Computed values

At the r2SCAN level, Ba6Y3Cu9O20 in P-1 shows an atomic volume of 14 Å³/atom.
According to r²SCAN+rVV10, PbCdIn2Br6 in P4mm has an atomic volume of 36 Å³/atom.
According to r2SCAN, La16Mg3Ni4Al in R3m has an atomic volume of 30 Å³/atom.
According to r2SCAN, Am(BF4)2 in C2/m has an atomic volume of 12 Å³/atom.
At the r²SCAN+rVV10 level, Tl2NdTbS4 in P2/m shows an atomic volume of 27 Å³/atom.
According to r2SCAN, moskvinite KNa2YSi6O15 has an atomic volume of 14 Å³/atom. As measured, it has a volume of 13.60 Å³/atom (diffraction).
At the r2SCAN level, FeGeOS in P2_12_12_1 shows an atomic volume of 18 Å³/atom.
At the r2SCAN level, Sc2TiCo5B2 in P4/mbm shows an atomic volume of 11 Å³/atom.
According to r2SCAN, Sr2CuIn7 in P-4m2 has an atomic volume of 27 Å³/atom.
At the r2SCAN level, SbO(AsO4) in C2/c shows an atomic volume of 13 Å³/atom. Experiment gives SbO(AsO4) (P212121) a volume of 14.04 Å³/atom (diffraction).
At the r²SCAN+rVV10 level, Cs8AmO6 in R-3 shows an atomic volume of 27 Å³/atom.
At the r²SCAN+rVV10 level, Rb2LiPBr6 in Fm-3m shows an atomic volume of 29 Å³/atom.
At the r2SCAN level, Tl5Zr2F13 in C2/m shows an atomic volume of 19 Å³/atom.
At the r²SCAN+rVV10 level, C10H14CuN2O7S2 in P-1 shows an atomic volume of 9 Å³/atom.
According to r2SCAN, Co4InSe8 in F-43m has an atomic volume of 21 Å³/atom.
According to r2SCAN, YMg2Pt3 in P4/mmm has an atomic volume of 18 Å³/atom.
At the r2SCAN level, RbCu2F7 in C2/c shows an atomic volume of 14 Å³/atom.
At the r²SCAN+rVV10 level, KGd2CuSe4 in Cmcm shows an atomic volume of 26 Å³/atom.
According to r2SCAN, Nb14MoAl in P4/mmm has an atomic volume of 18 Å³/atom.
At the r²SCAN+rVV10 level, Ac4BiTe3 in I4/mmm shows an atomic volume of 38 Å³/atom.
According to r²SCAN+rVV10, Tl2InPaCl8 in P2/m has an atomic volume of 33 Å³/atom.
At the r²SCAN+rVV10 level, Rb2CuMoSe4 in Fddd shows an atomic volume of 30 Å³/atom.
According to r²SCAN+rVV10, Pa2PI2 in P-3m1 has an atomic volume of 30 Å³/atom.
According to r²SCAN+rVV10, PdPaF6 in P-1 has an atomic volume of 15 Å³/atom.